With r²SCAN+rVV10, we obtain for rock-salt AlSb in Fm-3m a cell volume per atom of 23.3 Å³/atom. In the lab, AlSb (F-43m) shows a volume of 28.86 Å³/atom (diffraction).
With HSE06 fit to orders, we obtain for Li8MnO6 in R-3 (transition: Néel) a Curie-Weiss temperature from HSE06 energy mapping of 0.0 K.
Calculations on Ca1 Ga2 Li3 (10-1) in C2/m, no. 12 with r²SCAN yield a surface energy of 0.59 J/m².
With r²SCAN+rVV10, we obtain for Mg3O2(OH)2 in P-3m1 a cell volume per atom of 8.5 Å³/atom.
Calculations on Fe6 Ge6 Nb1 (10-11) in P6/mmm, no. 191 with r²SCAN yield a work function Φ of 4.59 eV.
With r²SCAN, we obtain for C15 HfMo2 a cell volume per atom of 17.9 Å³/atom. In the lab, HfMo2 (Fd-3m) shows a volume of 17.90 Å³/atom (diffraction).
With r²SCAN+rVV10, we obtain for Mg5TeSe4 in I-4m2 a cell volume per atom of 27.4 Å³/atom.
Calculations on Pt2Sc2O7 in Fd-3m with HSE06 yield a theoretical band gap of 3.56 eV.
With r²SCAN, we obtain for Mg3 Ni1 (210) in P42/mnm, no. 136 (no spin) a surface energy of 1.06 J/m².
With r²SCAN+rVV10, we obtain for Ga8SbAs7 in F-43m a theoretical band-gap energy (incl. SOC) of 0.47 eV.
Calculations on Ba1 Ca2 O7 Ti2 in I4/mmm, no. 139 with the RPA on formation and cohesion (on r²SCAN's orbitals) (remark: from hcp Ti) yield a RPA formation energy of -3.322 eV per atom.
With r²SCAN, we obtain for Bi6 O27 Ru8 Zn2 in C2, no. 5 a maximum local magnetic moment of 0.99 μ_B, a magnetization of 0.00 T and a magnitude of the spin polarization at the Fermi level of 55 %.